Computed values

MgCuAs (P63mc) by GGA-PBEsol -> heat of formation -0.28 eV/atom
Au2BaO4 (I41/a), -1.2% [001] uniaxial strain by r²SCAN -> lattice parameter along the a axis 6.508 Å, lattice parameter c 10.15 Å, crystal density 9.201 g cm⁻³, mean nearest-neighbour distance 2.107 Å, minimum distance from Ba to its nearest neighbors 2.744 Å, d_max from Ba to its first coordination shell 2.789 Å [measured: unstrained Au2BaO4 (I41/a): a = 6.43, c = 10.251 Å (diffraction)]
NiCu2W (I4/mmm) by GGA-PBEsol -> bulk modulus K 235 GPa
BiBaAsO6 (P312) by AM05 -> one-third of the trace of the high-frequency dielectric tensor 4.071, n_∞ (orientational average) 2.018, optical birefringence (extraordinary minus ordinary) -0.314
Au4Mo (R-3m) by MACE-MPA-0 (machine-learned potential) -> volume 17.4 Å³/atom
BeZn3S3Se (R3m) by GGA-PBEsol -> effective mass of electrons 0.23 m0
AlInN2 (P-4m2), +1% uniaxial strain along [100] by r2SCAN+D3(BJ) -> ε(0) 10.1
MgNi4Sb (C2/m) by r2SCAN+rVV10 -> heat of formation -0.06 eV/atom